Computed values

* NiPtCo<sub>6</sub> (#187): r²SCAN N(E) within ~0.2 eV of E<sub>F</sub> 0.529 states/eV per atom, spin polarization near the Fermi level -50.63 %, largest single-site spin moment (m<sub>max</sub>) 1.901 μB
* RuNiAl2 (P4/mmm), at 6 GPa: revPBE N(E) within ~0.2 eV of E<sub>F</sub> 0.353 states/eV per atom
* NaMoO2 (R-3m): r²SCAN N(E) within ~0.2 eV of E<sub>F</sub> 0.255 states/eV per atom, mean Fermi velocity ⟨v<sub>F</sub>⟩ 6.558 10⁵ m/s
* CoNiB2 (P4/mmm): r²SCAN N(E) within ~0.2 eV of E<sub>F</sub> 0.324 states/eV per atom, mean Fermi velocity ⟨v<sub>F</sub>⟩ 5.887 10⁵ m/s, spin polarization near the Fermi level 23.34 %, largest single-site spin moment (m<sub>max</sub>) 0.780 μB
* ZrHf<sub>2</sub>C<sub>2</sub>N (#156), (0001) in-plane biaxial strain of +2.4%, no out-of-plane cell relaxation: LDA N(E) within ~0.2 eV of E<sub>F</sub> 0.180 states/eV per atom
* Si<sub>2</sub>C<sub>3</sub> (#160): GFN1-xTB (tight binding) N(E) within ~0.2 eV of E<sub>F</sub> 0.167 states/eV per atom
* AgAlTe2 (Amm2), at 2 GPa: rev-vdW-DF2 N(E) within ~0.2 eV of E<sub>F</sub> 0.244 states/eV per atom, mean Fermi velocity ⟨v<sub>F</sub>⟩ 8.880 10⁵ m/s
* ScTiLa<sub>2</sub>O<sub>6</sub> (#148): PBE (remark: doubtful) N(E) within ~0.2 eV of E<sub>F</sub> 0.223 states/eV per atom, spin polarization near the Fermi level 92.12 %
* GaAgCaSb<sub>2</sub> (#156), -1% (0001) biaxial strain: PW91 N(E) within ~0.2 eV of E<sub>F</sub> 0.281 states/eV per atom
* hcp cadmium metal: r²SCAN (remark: doubtful: it relaxed to a cell whose proportions differ from the given one's by over 8%) N(E) within ~0.2 eV of E<sub>F</sub> 0.263 states/eV per atom, mean Fermi velocity ⟨v<sub>F</sub>⟩ 12.69 10⁵ m/s
* ZnCuMg<sub>2</sub>O<sub>4</sub> (#99): PBE N(E) within ~0.2 eV of E<sub>F</sub> 0.205 states/eV per atom, spin polarization near the Fermi level -47.22 %, largest single-site spin moment (m<sub>max</sub>) 0.477 μB
* Y<sub>4</sub>LaMg<sub>5</sub> (#123), ε_[100] = -1.5%, uniaxial: r²SCAN N(E) within ~0.2 eV of E<sub>F</sub> 1.135 states/eV per atom
* Ti3Mo3Al4 (Amm2): PBEsol N(E) within ~0.2 eV of E<sub>F</sub> 0.433 states/eV per atom
* Au4PbGeP4 (Amm2): PBE N(E) within ~0.2 eV of E<sub>F</sub> 0.327 states/eV per atom
* ordered Pt<sub>2</sub>Ge<sub>0.5</sub>Si<sub>0.5</sub> (#187): AM05 N(E) within ~0.2 eV of E<sub>F</sub> 0.443 states/eV per atom
* VTaN<sub>2</sub> (#187), -2.4% (10-10) biaxial strain: WC N(E) within ~0.2 eV of E<sub>F</sub> 0.108 states/eV per atom
* NbHf<sub>2</sub>TaSi<sub>4</sub> (#47): PBE N(E) within ~0.2 eV of E<sub>F</sub> 0.498 states/eV per atom
* FeNi<sub>3</sub> (#166), -3.6% [0001] uniaxial strain, lateral dimensions fixed: PBE N(E) within ~0.2 eV of E<sub>F</sub> 1.198 states/eV per atom, mean Fermi velocity ⟨v<sub>F</sub>⟩ 2.692 10⁵ m/s, spin polarization near the Fermi level -60.99 %, largest single-site spin moment (m<sub>max</sub>) 2.373 μB; vs measured: unstrained FeNi3 (Pm-3m): ordered moment 2.97 μB (for Fe, neutron diffraction)
* SnPdAg<sub>2</sub> (#59), with the lattice vectors of Ag<sub>2</sub>NiSn: PBE N(E) within ~0.2 eV of E<sub>F</sub> 0.327 states/eV per atom
* In<sub>2</sub>RhLi (#225): MS2 N(E) within ~0.2 eV of E<sub>F</sub> 0.367 states/eV per atom, mean Fermi velocity ⟨v<sub>F</sub>⟩ 9.114 10⁵ m/s
* CoRhAl2 (P4/mmm): PBEsol N(E) within ~0.2 eV of E<sub>F</sub> 0.368 states/eV per atom, mean Fermi velocity ⟨v<sub>F</sub>⟩ 3.447 10⁵ m/s, spin polarization near the Fermi level 18.73 %, largest single-site spin moment (m<sub>max</sub>) 0.206 μB
* LuPdIn (P-62m), +2% biaxial strain in the (0001) plane: PBEsol N(E) within ~0.2 eV of E<sub>F</sub> 0.641 states/eV per atom, average of the two in-plane principal stresses (tension taken as positive) 2.252 GPa
* MoTi<sub>4</sub>N<sub>5</sub> (#166), ε_[0001] = +1.5%, uniaxial: r²SCAN N(E) within ~0.2 eV of E<sub>F</sub> 0.410 states/eV per atom
* VWSTe<sub>3</sub> (#156): PBE (remark: doubtful) N(E) within ~0.2 eV of E<sub>F</sub> 0.137 states/eV per atom, spin polarization near the Fermi level -41.14 %